Calculations on Re2SSeTe2 (P-1, triclinic) with HSE06+D3(BJ) yield a calculated electronic band gap of 1.12 eV.
Calculations on the (010) surface of In2Ga3P2Sb3 (Cm) (4.2 Å film) with HSE06 yield an ionization potential (IP) of 5.44 eV.
With PBEsol+DMFT, we obtain for a Si-on-Mn substitution (Si(Mn)) in Cu2Sb-type AlGeMn (1 in 8) a largest screened d-shell local moment in the paramagnetic phase of 2.128 Bohr magnetons and a highest instantaneous on-site magnetic moment of the d electrons of 2.702 Bohr magnetons.
With LDA, we obtain for a Te-on-Br substitution (Te(Br)) in Br2I2Pt (C2/m, monoclinic) (1 in 10) (remark: doubtful: it includes the strain energy of another functional's geometry) a substitution energy of 1.50 eV.
With SevenNet-0 (machine-learned potential), we obtain for Cd substituting for Cr (4-fold site) in Cr23C6 (Fm-3m) (1 in 23) a substitution energy of 1.24 eV.
With r2SCAN+SOC, we obtain for Ge substituting for Ga in rock-salt GaTe (Fm-3m) (1 in 27) (remark: doubtful: it includes the strain energy of another functional's geometry) a substitution energy of 0.54 eV.
With TASK, we obtain for a sheet of ThBrCl (P21/m) (1 layer) a WF of 4.58 eV.
Calculations on MnPtRh3 (010) (P2_1/m, monoclinic) (7.6 Å film) with PBEsol (remark: not the ground state) yield a WF of 5.05 eV.
Calculations on AlTaTi (10-10) (P6_3/mmc, hexagonal) (15.8 Å film) with PBEsol yield a specific surface energy of 2.56 J/m².
Calculations on Ga2SSeTe (010) (Cc, monoclinic) (10.3 Å film) with r²SCAN yield a specific surface energy of 0.59 J/m².
With HSE12, we obtain for the (100) surface of La2Ni2Sn (P4/mbm) (11.2 Å film) a calculated electronic band gap of 0.00 eV.
Experimentally, Cd3ZnO4 (alloy, Fm-3m) has an optical gap of 2.8 eV. With TASK, we obtain for Cd3ZnO4 (Cmmm) a calculated electronic band gap of 0.71 eV.
Calculations on a Zn-on-Au substitution (Zn(Au)) in AuS2Sb2 (P-1, triclinic) (1 in 6) with r2SCAN+rVV10 yield a substitution energy of 0.29 eV.
Calculations on AlB2-type Si2Y (10-11) (15.7 Å film) with HISS (remark: doubtful: it includes the strain energy of another functional's geometry) yield a specific surface energy of 0.60 J/m².
With LDA, we obtain for a neutral Sb-on-Cu antisite defect (Sb(Cu)) in C2CuSbSc4 (P-6m2, hexagonal) (32-atom cell, from the pure elements) (remark: doubtful: it includes the strain energy of another functional's geometry) a defect formation enthalpy ΔH_f of -2.58 eV.
Calculations on MnNiPtW (Pmmm, orthorhombic) with WC yield a N(E) within ~0.4 eV of E_F of 0.817 states/eV per atom, a degree of spin polarisation around E_F of -19.51 % and a largest atomic spin magnetic moment of 1.561 Bohr magnetons.
With HSE06, we obtain for CoNi3Sn2Y4 (Cm, monoclinic) a calculated electronic band gap of 0.00 eV.
Calculations on a Zr-on-Nb substitution (Zr(Nb)) in MoNbRu6 (P4/mmm, tetragonal) (1 in 4) with r²SCAN yield a substitution energy of -0.09 eV.
Calculations on C3MoNTi3 (11-20) (R3m, rhombohedral) (7.6 Å film) with r2SCAN+SOC (remark: doubtful: it includes the strain energy of another functional's geometry) yield a specific surface energy of 3.25 J/m².
Calculations on PtTa2W (Ama2, orthorhombic) with EAM (force field) yield a transverse elastic wave velocity in the polycrystal of 2.092 km s⁻¹ and a θ_D from the mean sound velocity of 269.6 K.
With HSE06, we obtain for AlBi2GaO8 (Immm, orthorhombic) a harmonic mean of the directional hole effective masses of 1.357 m0 and an enthalpy of mixing ΔH_mix from the Cmmm end members GaBiO4 and AlBiO4 of 1.649 meV atom⁻¹.
With r²SCAN, we obtain for I5InTl4 (010) (Immm, orthorhombic) (13.7 Å film) a calculated E_g (direct) of 2.533 eV.
With r²SCAN, we obtain for the (110) surface of BaSr2Zn (P4mm) (8.5 Å film) a WF of 2.55 eV.
With PBEsol, we obtain for InAl2C (P63/mmc) (remark: without LO-TO splitting) a highest Γ-point phonon frequency of 567 cm^-1.